Simulation summary

Task: estimate the DFT (PBEsol) result for TiVW2O10 [Pmm2] (remark: doubtful).
Answer: density of electronic states g(E) within roughly 0.4 eV on either side of the Fermi level 0.225 states/eV per atom and near-EF spin polarization 48.46 %

Q: What does revPBE give for a (11-20)-oriented surface of Hf2N2S [P63/mmc] (7.1 Å film) (remark: doubtful: it includes the strain energy of another functional's geometry)?
A: The γ_surf is 1.3 J/m^2.

Q: What does DFT (PBE) give for a neutral Li interstitial in ordered In0.5Al1.5O3 [R3] (40-atom cell)?
A: The largest displacement of a host atom is 0.247 angstrom.

Task: estimate the DFT (PBE) result for ordered TiMo0.5W0.5Si4 [C222].
Answer: cell volume per atom 14 Å^3/atom

Experiment gives bulk SiO2 (P42/mnm) an optical gap of 8.75 eV (single crystal, 290 K, optical absorption threshold).
Q: What does HSE06@PBE give for a (0001)-oriented surface of alpha-quartz silicon(IV) oxide (5.4 Å film)?
A: The calculated lowest direct bandgap is 5.519 eV.

Task: estimate the PBE0@PBE result for a (11-20) thin film of lithium gallium disulfide (LiGaS2) (about 8 Å thick (on the ordered crystal's own axes), with Te for the outermost S).
Answer: EA 3.4 eV

Task: estimate the DFT-LDA result for a 2D sheet of SnBiSbTe4 [R3m] (1 layer).
Answer: cleavage energy 0.4 J/m^2

Task: estimate the PBE+D3(BJ) result for a sheet of HfSSe [P3m1] (2 layers).
Answer: EA 5.0 eV

Task: estimate the DFT (PBEsol) result for a neutral Ta vacancy in aluminum orthotantalate (AlTaO4) [Pbcn] (48-atom cell, from the pure elements).
Answer: defect formation enthalpy ΔHf 18.3 eV

In the lab, Ni2Si (Pnma) shows a volume of 10.92 Å³/atom (diffraction).
Q: What does PET-OMAD-S (machine-learned potential) give for δ-dinickel silicide?
A: The cell volume per atom is 11 Å^3/atom.

Q: What does DFT-LDA give for Hf2AlTiC4 [Pmmm]?
A: The density of electronic states g(E) within roughly 0.4 eV on either side of the Fermi level is 0.291 states/eV per atom.

Q: What does rev-vdW-DF2 give for a 2D sheet of Cr2Se2Te [R3m] (3 layers) (remark: doubtful)?
A: The vacuum work function is 5.4 eV.

When bulk Ga2O3 (β, C2/m) is measured, the smallest direct gap is 4.9 eV (ARPES).
Task: estimate the DFT (PBE) result for the (100) surface of β-Ga2O3 [C2/m] (12.1 Å film).
Answer: calculated lowest direct bandgap 2.036 eV

Q: What does DFT (PBEsol) give for a (001)-oriented surface of rutile-type vanadium difluoride (8.1 Å film)?
A: The vacuum work function is 2.5 eV.

Q: What does PBE+D3(BJ) give for a neutral vanadium-on-W antisite (site 2 of 3) in W3VS8 [Pmm2] (24-atom cell, from the pure elements)?
A: The defect formation enthalpy ΔHf is 0.0 eV.

Q: What does r2SCAN meta-GGA give for a (10-10)-oriented surface of platinum diantimonide (PtSb2) [P-3m1] (6.9 Å film)?
A: The vacuum work function is 4.6 eV.